Calculated properties

1. KNiF4 [P2_1/c, monoclinic]: r²SCAN+rVV10 calculated band gap 0.89 eV
2. KAu5S4 [I4/m, tetragonal]: HSEsol net moment 0.00 μB/atom
3. cesium magnesium fluoride (CsMgF3) [Pm-3m, cubic]: r²SCAN0 volume 14.5 Å³/atom
4. Ba2AgWO6 [I4/mmm, tetragonal]: HSE06 band gap by HSE06 0.66 eV
5. Cu3MnTe2S2 [Cmm2, orthorhombic]: r2SCAN net moment 0.26 μB/atom
6. Rb2V2F11 [I4/mmm, tetragonal]: r2SCAN volume 17.9 Å³/atom
7. CsBaBi [F-43m]: r²SCAN+rVV10 net moment 0.00 μB/atom
8. MgMnSe2 [Pmma]: r2SCAN energy of formation -1.18 eV/atom
9. InIrF6 [Fm-3m, cubic]: r2SCAN energy of formation -2.08 eV/atom
10. FeTiI4 [P-3m1, trigonal]: r²SCAN+U+rVV10 density 5.08 g/cm³, energy above competing phases 9 meV/atom
11. LiYSiO4 [I-4, tetragonal]: r2SCAN bulk modulus 129 GPa
12. MnPd2F6 [R3, rhombohedral], element: Pd: r²SCAN+U+V (U and V by linear response) largest moment of an atom by r2SCAN+U+V 4.24 μB
13. Rb2ScInF6 [Fm-3m, cubic]: r2SCAN density 3.83 g/cm³, cohesive energy 4.57 eV/atom
14. Li2RuVO6 [R3, rhombohedral]: r²SCAN+rVV10 net moment 0.00 μB/atom
15. Li2MnSe2Cl [P-3m1]: r2SCAN calculated band gap 0.00 eV
16. Y4NiSb4 [Immm]: r2SCAN density 6.14 g/cm³, energy above competing phases 34 meV/atom, cohesive energy 4.71 eV/atom, states at Fermi level 0.12 per eV per atom
17. Cr5O12 [Fmm2, orthorhombic]: r²SCAN+rVV10 largest atomic moment 2.13 μB, magnetisation 0.00 T, lead of parallel spins over the best other order -6 meV per magnetic atom
18. Rb2Sr2Te2O9 [P-3m1, trigonal]: r²SCANh energy of formation -1.90 eV/atom
19. monazite-type CaSO4 [P21/c]: HSE06 calculated least direct gap 8.21 eV
20. Ca2TiSiO6 [P21/c]: HSE06 volume 10.1 Å³/atom; vs experimental value: Ca2TiSiO6 (Fm-3m): volume = 10.17 Å³/atom (diffraction)
21. ThFe8Be4 [I4/mmm, tetragonal]: r2SCAN volume 11.9 Å³/atom
22. CaCdSi2O6 [C2/c, monoclinic]: r2SCAN bulk modulus 102 GPa
23. Cs4PbMnTe4 [I222, orthorhombic]: PBE density 4.43 g/cm³, energy above competing phases 1 meV/atom, cohesive energy 2.74 eV/atom
24. RbCu2As4 [Fddd, orthorhombic]: r²SCAN+rVV10 energy of formation -0.21 eV/atom
25. LaRhIn2 [Cmcm]: PBE density 8.28 g/cm³, energy above competing phases -41 meV/atom, cohesive energy 4.30 eV/atom, states at Fermi level 0.47 per eV per atom
26. BaMnSi2O6 [I4/m]: r²SCAN+U density 3.92 g/cm³, energy above competing phases 66 meV/atom
27. Pt3Th2Cl14 [C2/m, monoclinic]: PBE energy of formation -1.38 eV/atom
28. Lu(OH)2Cl [Pnma, orthorhombic]: r²SCAN+D4 calculated least direct gap 5.40 eV
29. RbAu2Br5Cl2 [C2/c]: r²SCAN+rVV10 volume 30.5 Å³/atom
30. NdTl2 [Imma, orthorhombic]: PBE volume 29.4 Å³/atom
31. Ba3LaSb3 [Cc, monoclinic]: r²SCAN+rVV10 net moment 0.00 μB/atom
32. Cu3Zn(OH)6Cl2 [R-3m], pair: Cu Zn: PET-OMATPES, in a cluster expansion on structures that the potential relaxed and DFT didn't disordering temperature by a learned potential's cluster expansion 1054 K, share of antisites at 1000 K by a learned potential's cluster expansion 27.9 %, ordering energy by a learned potential's cluster expansion 12 meV per atom